Calculated properties

formula, symmetry, system, measured, functional, remark, result
CoNbSi, P4/nmm, -, -, HSE06, -, lowest optical phonon at the zone centre (negative if imaginary) 155.6 cm⁻¹
Cu₂YMg, Fm3̄m, constrained to the MgScCu₂ lattice, -, HSE06, -, calculated band gap 0.00 eV
NiSrF₆, R3̄, constrained to the CaNiF₆ lattice, -, PBEsol, -, mean distance to the nearest neighbour 1.864 Å; mean distance from the Sr site to its 6 nearest neighbours 2.463 Å
RbKCs₂SeS, I2₁2₁2₁, -, -, r2SCAN+rVV10+SOC, doubtful: it includes the strain energy of another functional's geometry, energy of mixing from Cs2KRbS2 and Cs2KRbSe2 in the P-4m2 structure 1.900 meV/atom
beta-PbO₂, P4₂/mnm, -, volume = 13.88 Å³/atom (diffraction), r²SCAN, -, volume 14.2 Å³/atom
chalcopyrite AlAgTe₂, -, -, volume = 29.31 Å³/atom (diffraction), AM05, -, volume 30.2 Å³/atom
chalcopyrite SnZnN₂, -, uniaxial strain ∥ [001]: +2%, -, PET-MAD-S 1.6 (machine-learned potential), -, volume 13.5 Å³/atom
CdMg6S7, R3m, -, -, r²SCAN, -, volume 23.1 Å³/atom
kotulskite (PdTe), P63/mmc, -1.2% biaxial strain in the (10-10) plane, -, LDA, -, "density of states within about 0.2 eV of the Fermi level 0.498 states/eV per atom; mean Fermi velocity 5.940 10⁵ m/s; energy relative to the unstrained cell 2.441 meV/atom; mean in-plane stress, positive in tension -1.615 GPa"
Al₈Pt₃Ni, Pm3̄m, -, -, OFR2, -, calculated band gap 0.00 eV
BaSrSn2N4, I-4, -1% uniaxial strain along [110], -, vdW-DF-cx, -, "energy relative to the unstrained cell 0.001 meV/atom; uniaxial stress, positive in tension -0.044 GPa"
SrO2, Immm, -, -, DSH, -, calculated band gap 6.76 eV
CsNaHgO2, I4mm, -, -, LAK, -, volume 25.0 Å³/atom
Sn₄HgSeTe₄, I4mm, constrained to the PbSn₄SeTe₄ lattice, -, optB88-vdW, doubtful, density of states within about 0.2 eV of the Fermi level 0.364 states/eV per atom
Ta₂BaS₆, P3̄1m, -, -, BLYP, without LO-TO splitting, top optical phonon 374 cm-1
TiWNbC₃, P3m1, constrained to the NbWSiC₃ lattice, -, BEEF-vdW, -, calculated band gap 0.00 eV
Zn₂RuZr₂, I4/mmm, -, -, HSE06, doubtful: it includes the strain energy of another functional's geometry, energy of formation -0.37 eV/atom
SrSnP2O8, P-3, -, -, HSE06, -, elastic Debye temperature 383.1 K
AuAg, P4/nmm, -, -, LAK, -, density of states within about 0.2 eV of the Fermi level 0.285 states/eV per atom
In₂Ir₂B, Immm, under 1.5 GPa, -, HSE06, -, calculated band gap 0.00 eV
W₅Nb₂, R3̄m, -, -, r²SCAN, -, resistivity from phonons at 300 K (in the basal plane) 4.414 μΩ cm; resistivity from phonons at 300 K (along c) 5.281 μΩ cm; electron-phonon coupling constant λ 0.190; electrons' mean free path at 300 K 22.25 nm
Mo₃V₂Ta, Cmmm, -, -, PBEsol, without LO-TO splitting, top optical phonon 292 cm-1
AlIr₂ZrY, I4̄m2, uniaxial strain ∥ [001]: -2.4%, -, HSE06, -, "density of states within about 0.2 eV of the Fermi level 0.627 states/eV per atom; uniaxial stress, positive in tension -3.435 GPa"
Cs₂Fr₃HBr₄, C2/m, -, -, AM05, doubtful: it includes the strain energy of another functional's geometry, energy of formation -1.42 eV/atom
Hf3Zr2S6Se4, P3m1, -, -, HSE06+D3(BJ), without LO-TO splitting, top optical phonon 362 cm-1
AlGa₅N₂P₄, P3m1, constrained to the Ga₅AlN₂As₄ lattice, -, HSE06, -, calculated band gap 0.00 eV
ScNaRb₂Cl₆, Fm3̄m, constrained to the Rb₂NaAlCl₆ lattice, -, PBEsol, -, onset of strong absorption (10 per μm) 4.305 eV; reflectance at 589 nm 9.510 %; refractive index at 589 nm 1.892; extinction coefficient at 589 nm 0.000; refractive index at 193 nm 1.916; extinction coefficient at 193 nm 0.635
Zn₂SiGeN₄, Pc, -, -, r²SCAN, -, density 5.528 g/cm³; mean distance to the nearest neighbour 1.829 Å; lattice constant a 5.105 Å; lattice constant b 5.339 Å; lattice constant c 8.128 Å; β of the conventional cell 128.8 °
NbS, P6₃/mmc, wurtzite starting geometry, volume = 15.42 Å³/atom (diffraction), PBEsol, -, volume 18.4 Å³/atom
RbCsY2Se4, P-6m2, -, -, r²SCAN, -, energy of formation -2.04 eV/atom
NiAlGe, F-43m, -, -, LAK, -, energy of formation -0.32 eV/atom
PbCu₂BeTe₄, I4̄, -, -, HLE17, -, calculated band gap 0.00 eV